formula; symmetry; system; theory; remark; result; observed
ordered Hf0.75Ti0.25O2; P-4m2, no. 115; -; HSE; -; calculated smallest direct gap 3.792 eV; -
MgHg2S3; Pmn21; -; PET-OMAD-S (machine-learned potential); -; volume 24.3 Å³ per atom; -
carborundum (SiC); Amm2, no. 38; +1% (001) biaxial strain; non-SCC DFTB (tight binding); without LO-TO splitting; highest zone-center phonon 898 cm⁻¹; unstrained SiC (3-layer polytype, F-43m): highest zone-centre phonon = 795 cm⁻¹ (Raman)
Na2Ti2VO7; P21/m, no. 11; -; PBE+U; -; magnetic moment 0.08 μB per atom; -
VTi2ZrN4; P2/m; +2% biaxial strain in the (010) plane, other dimensions held; GGA-PBEsol; -; "density of states within about 0.2 eV of the Fermi level 0.448 states/eV per atom; spin polarisation near the Fermi level -1.43 %; largest spin moment on one atom 0.928 μB; energy relative to the unstrained cell 15.29 meV/atom; mean in-plane stress, positive in tension 12.35 GPa"; -
Fe3CdSn; R3m, no. 160; -0.75% (0001) biaxial strain; GGA-PBE; -; "density of states within about 0.2 eV of the Fermi level 0.937 states/eV per atom; spin polarisation near the Fermi level -43.86 %; largest spin moment on one atom 2.256 μB; energy relative to the unstrained cell 1.440 meV/atom; mean in-plane stress, positive in tension -1.593 GPa"; -
Pb4S2TeSe; Pm; -; rVV10; -; electron effective mass 0.26 electron masses; -
Hf3ZrO8; Amm2; -0.8% uniaxial strain along [100]; GGA-PBEsol; -; electron effective mass 0.82 electron masses; -
TaO2; I41/amd; -; GGA-PBEsol; -; formation energy -2.63 eV per atom; -
NbVZn6; P4/mmm, no. 123; +3% (001) biaxial strain; GGA-PBE; -; strain normal to the (001) plane -2.931 %; -
Y3Pd4FeSn5; C2/m; -; GGA-PBE; -; formation energy -0.68 eV per atom; -
PbSnSe3; -; isolated sheet, -1.2% in-plane uniaxial strain perpendicular to the shortest lattice vector; rev-vdW-DF2; -; "mean distance to the nearest neighbour 2.780 Å; height between the outermost atoms 7.312 Å; shortest distance from Se to its first shell of neighbours 2.758 Å; longest distance from Se to its first shell of neighbours 2.812 Å; transverse strain in the plane 0.369 %"; -
rutile-type zirconium oxide; -; -0.75% (001) biaxial strain; HSE06@PBE; -; calculated band gap 5.63 eV; unstrained ZrO2 (phase not stated): band gap = 5.8 eV (indirect)
Co2Ag2AlAs; P3m1; +4.5% uniaxial strain along [0001]; GGA-PBE; -; mean transverse strain -1.071 %; -
rutile titania; P42/mnm, no. 136; +0.5% (001) biaxial strain; GGA-PBEsol; -; "energy relative to the unstrained cell 0.566 meV/atom; mean in-plane stress, positive in tension 1.805 GPa"; -
lithium aluminum ditelluride (LiAlTe2); R-3m, no. 166; -; HSE06@PBE; -; calculated smallest direct gap 1.229 eV; -
NbW; I41/amd; -; SevenNet-l3i5 (machine-learned potential); -; volume 17.1 Å³ per atom; -
ordered CsCd0.5Hg0.5F3; Fm-3m, no. 225; -; LDA (VWN); -; calculated smallest direct gap 1.518 eV; -
GeTeO4; Cmmm; at 10 GPa; MS2; -; hole mass (harmonic mean over directions) 0.548 m_e; -
anatase-type stannic oxide; I41/amd, no. 141; -4.5% biaxial strain parallel to (100), zero out-of-plane strain; PET-OMAD-S (machine-learned potential); -; "energy relative to the unstrained cell 70.37 meV/atom; mean in-plane stress, positive in tension -20.39 GPa"; -
Ge3Si5; Cm; +1.5% biaxial strain in the (100) plane; HSE06@PBE; -; calculated band gap 0.68 eV; -
RbV4O8; Cm; -; PBE+U; -; volume 12.0 Å³ per atom; -
Lu2ScAlO6; P4/mmm, no. 123; -; PW91; -; formation energy -3.02 eV per atom; -
Mo2V2S7Te; P3m1; -1% biaxial strain in the (0001) plane; PBE+D3(BJ); -; strain normal to the (0001) plane 0.331 %; -